Simulation summary

We ran revTPSS on YBi3O4Se2 (space group Amm2) (remark: doubtful: it includes the strain energy of another functional's geometry) and found that its energy of mixing from Bi2O2Se and Y2O2Se in the I4/mmm structure is 4.860 meV/atom.

When rhombohedral CaRaSe2 (space group R-3m) is calculated with DFT (PBEsol), the shear modulus (Hill average) is 24.51 GPa, the Young's modulus (Hill average) is 61.80 GPa, the elastic constant C11 is 70.09 GPa, the elastic constant C12 is 24.68 GPa and the elastic constant C13 is 31.53 GPa.

We ran DFT (PBEsol) on ZnGa2SnAs4 (space group I-42m) and found that its volume is 23.8 Å³/atom.

When tetragonal MgCs2I4 (space group I4/mmm) is calculated with DFT (PBEsol), the electron effective mass is 0.43 m_e.

We ran DFT (PBEsol) on orthorhombic Y3C (space group Immm) and found that its volume is 24.6 Å³/atom.

When monoclinic SnThTl2S4 (space group P2/m) is calculated with HSE06 hybrid DFT (remark: without LO-TO splitting), the highest zone-center phonon is 289 cm-1.

When tetragonal SnCdSb2 (space group I-42d) (+2.4% biaxial strain in the (100) plane, other dimensions held) is calculated with r2SCAN meta-GGA (remark: without LO-TO splitting), the highest zone-center phonon is 168 cm-1.

We ran r2SCAN meta-GGA on monoclinic SnCdS2 (space group C2/m) (+2.4% biaxial strain in the (001) plane, other dimensions held) and found that its mean distance to the nearest neighbour is 2.777 Å, its shortest distance from Sn to its first shell of neighbours is 2.808 Å and its longest distance from Sn to its first shell of neighbours is 2.964 Å.

We ran DFT (PBEsol) on rhombohedral InScS2 (space group R3m) and found that its elastic constant C44 is 23.03 GPa, its Poisson's ratio (Hill average) is 0.264, its longitudinal speed of sound in a polycrystal is 4.598 km/s, its transverse speed of sound in a polycrystal is 2.603 km/s and its elastic Debye temperature is 309.6 K.

When SrMg2As2 (space group P-3m1) (+1.5% uniaxial strain along [0001]) is calculated with B3LYP, the calculated smallest direct gap is 2.857 eV.

We ran DFT (PBEsol) on orthorhombic hafnium germanate (HfGeO4) (space group C2221) and found that its bulk modulus is 79 GPa. In experiments on HfGeO4 (I41/a), the bulk modulus is 242 GPa (high-pressure angle-dispersive powder X-ray diffraction).

When MoAs (space group P-6m2) (-2% uniaxial strain along [0001]) is calculated with PBEsol+DMFT, the largest lasting moment of a d shell in the paramagnet is 0.075 μB, the largest instantaneous moment of a d shell is 1.746 μB and the mass enhancement of the quasiparticles is 1.115.